{"formula": "hexagonal Y2FeCo3(10-10)", "sg": "P6_3/mmc", "case": "4.4 Å thick film", "xc": "optPBE-vdW", "electronic DOS in a window of about ±0.2 eV centered on the Fermi energy [states/eV per atom]": 1.260, "spin polarisation of the electronic states near the Fermi level [%]": -52.89, "highest spin moment of any atom [μB]": 2.444}
{"formula": "monoclinic In4HgSeTe2", "sg": "P2/m", "case": "Sb replacing Hg (SbHg), 1 of 4 replaced", "xc": "N12", "electronic DOS in a window of about ±0.4 eV centered on the Fermi energy [states/eV per atom]": 0.383}
{"formula": "Ni4Zn", "case": "(110) slab, thickness ≈ 12 Å, indexed as {210} in the underlying cubic cell, Cu substituted for the outermost Ni", "xc": "BEEF-vdW", "work function φ [eV]": 4.7}
{"formula": "Mg5ZnGe3O12", "sg": "P1", "xc": "SevenNet-l3i5 (machine-learned potential)", "Voigt–Reuss–Hill shear modulus [GPa]": 29.82, "aggregate Young's modulus Y (VRH) [GPa]": 81.31, "maximum zone-centre phonon frequency ω_max of the modelled cell [cm^-1]": 770.4, "mixing enthalpy with respect to R-3 Zn2GeO4 and R-3 Mg2GeO4 [meV/atom]": -1.197, "Voigt-Reuss-Hill Poisson ratio ν_VRH": 0.363, "polycrystalline longitudinal elastic wave velocity v_l [km/s]": 6.377}
{"formula": "rhombohedral Ta2NiAl3", "sg": "R-3m", "xc": "hybrid DFT (HSE06)", "electronic DOS in a window of about ±0.4 eV centered on the Fermi energy [states/eV per atom]": 0.346}
{"formula": "orthorhombic ZnWSe4", "sg": "Pnc2", "xc": "MS-PBEl", "calculated band gap [eV]": 0.0}
{"formula": "orthorhombic MgNiO2", "sg": "Pmmm", "case": "F replacing O (FO) (next to 4 Mg and 2 Ni), 1 of 24 replaced", "xc": "hybrid DFT (HSE06)", "remark": "doubtful", "calculated widest band gap in the vicinity of the Fermi level [eV]": 0.704}
{"formula": "tetragonal Sc5RuAu4", "sg": "P4/mmm", "xc": "DFT (PBEsol)", "electronic DOS in a window of about ±0.2 eV centered on the Fermi energy [states/eV per atom]": 0.668}
{"formula": "Ta2VN3", "sg": "P-6m2", "case": "O substituting for N (next to 6 Ta), 1 in 12", "xc": "optPBE-vdW", "remark": "doubtful: it includes the strain energy of another functional's geometry", "energy of substitution [eV]": -1.0}
{"formula": "monoclinic Sc3PdGe3(0 0 1)", "sg": "C2/m", "case": "12.3 Å thick film", "xc": "DFT (r2SCAN)", "average distance from each atom to its closest neighbor [Å]": 2.632, "distance between the top and bottom atomic planes of the slab [Å]": 10.72, "shortest nearest-neighbor distance [Å]": 2.451}
{"formula": "CaZrSi2O7", "sg": "C2", "case": "Ga substituting for Si, 1 in 6", "xc": "TASK", "total magnetization of the cell [μB]": 1, "highest spin moment of any atom [μB]": 0.697}
{"formula": "tetragonal TiRu2Pt2Al3(1 1 0)", "sg": "P4mm", "case": "10.9 Å thick film", "xc": "PET-OMat-S (machine-learned potential)", "surface energy γ [J/m2]": 1.6}
{"formula": "tetragonal CaPtAl(1 0 0)", "sg": "P4/nmm", "case": "4.2 Å thick film", "xc": "AM05", "calculated band gap [eV]": 0.0}
{"formula": "MnCrGa", "sg": "Fmm2", "xc": "DFT (PBEsol)", "volume per atom [Å³/atom]": 12}
{"formula": "CuInTe2", "sg": "I-42d", "case": "Pb substituting for In, 1 in 8", "xc": "rMS-RPBEl", "calculated HOMO-LUMO energy gap ΔE_HL [eV]": 0.000}
{"formula": "orthorhombic In2S3", "sg": "Pbam", "case": "P replacing S (PS) (site 2 of 3), 1 of 24 replaced", "xc": "r2SCAN+D3(BJ)-ATM", "total magnetization of the cell [μB]": 1, "highest spin moment of any atom [μB]": 0.456}
{"formula": "trigonal RhPd(11-20)", "sg": "P3m1", "case": "5.4 Å thick film", "xc": "DFT (PBEsol)", "work function φ [eV]": 5.0}
{"formula": "ScNbO4", "sg": "C2/m", "case": "(110) surface, 7.4 Å film", "xc": "hybrid DFT (HSE06)", "conduction band minimum below the vacuum level [eV]": 2.7}
{"formula": "hexagonal CsS", "sg": "P-62m", "xc": "PBEsol+D3", "remark": "doubtful: it includes the strain energy of another functional's geometry", "enthalpy of formation [eV atom⁻¹]": -1.1}
{"formula": "tetragonal SrZnBiF", "sg": "P4/nmm", "case": "Sn replacing Bi (SnBi), 1 of 8 replaced", "xc": "SG4", "energy of substitution [eV]": -0.1}
{"formula": "Cu2SiS3", "case": "(010) film, about 11 Å thick (on the ordered crystal's own axes)", "xc": "rev-vdW-DF2", "calculated band gap [eV]": 0.4}
{"formula": "tetragonal TaMn4Al3(1 1 0)", "sg": "P4/mmm", "case": "10.6 Å thick film", "xc": "HISS", "work function φ [eV]": 4.4}
{"formula": "monoclinic Mg3Hf2TaN6", "sg": "C2/m", "case": "neutral antisite Mg on the Hf sublattice (MgHf), 36-atom supercell", "xc": "DFT (PBEsol)", "electronic DOS in a window of about ±0.4 eV centered on the Fermi energy [states/eV per atom]": 0.092}
{"formula": "orthorhombic Y2ZrCo2(1 0 0)", "sg": "Immm", "case": "3.8 Å thick film", "xc": "DFT (r2SCAN)", "electronic DOS in a window of about ±0.2 eV centered on the Fermi energy [states/eV per atom]": 0.650}
{"formula": "hexagonal WMo3Se8", "sg": "P-6m2", "xc": "DD-r2SCANH", "calculated widest band gap in the vicinity of the Fermi level [eV]": 1.333, "calculated HOMO-LUMO energy gap ΔE_HL [eV]": 1.333}
{"formula": "hexagonal MgPt2Ga(11-20)", "sg": "P6_3/mmc", "case": "10.6 Å thick film", "xc": "mBEEF", "remark": "doubtful", "electronic DOS in a window of about ±0.2 eV centered on the Fermi energy [states/eV per atom]": 0.430}
{"formula": "orthorhombic PtPd2Ni5", "sg": "Pmm2", "case": "neutral vacant Ni site (VNi) (site 5 of 5), 32-atom supercell", "xc": "r2SCAN+rVV10", "highest spin moment of any atom [μB]": 0.998}
{"formula": "monoclinic Y7ScO12", "sg": "Pm", "xc": "DFT (r2SCAN)", "mean interatomic distance between scandium and its 7 nearest neighbouring atoms [Å]": 2.316, "mean interatomic distance between yttrium and its 7 nearest neighbouring atoms [Å]": 2.361}
{"formula": "rhombohedral Ba3La2Y2O9", "sg": "R3", "xc": "DFT (PBEsol)", "mixing enthalpy with respect to R3 Ba3Y4O9 and R3 Ba3La4O9 [meV/atom]": -6.978}
{"formula": "orthorhombic Mo2C(1 1 0)", "case": "11.1 Å thick film", "xc": "DFT (r2SCAN)", "calculated band gap [eV]": 0.0, "observed": "bulk Mo2C (Pbcn): band gap 0 eV (a metal, no gap)"}
{"formula": "Ca3BSbO3", "sg": "P63/mmc", "case": "Al substituting for B, 1 in 6", "xc": "PET-OMat-S (machine-learned potential)", "energy of substitution [eV]": 0.9}
{"formula": "orthorhombic TlFeBr3", "sg": "Pnma", "xc": "hybrid DFT (HSE06)", "enthalpy of formation [eV atom⁻¹]": -1.0}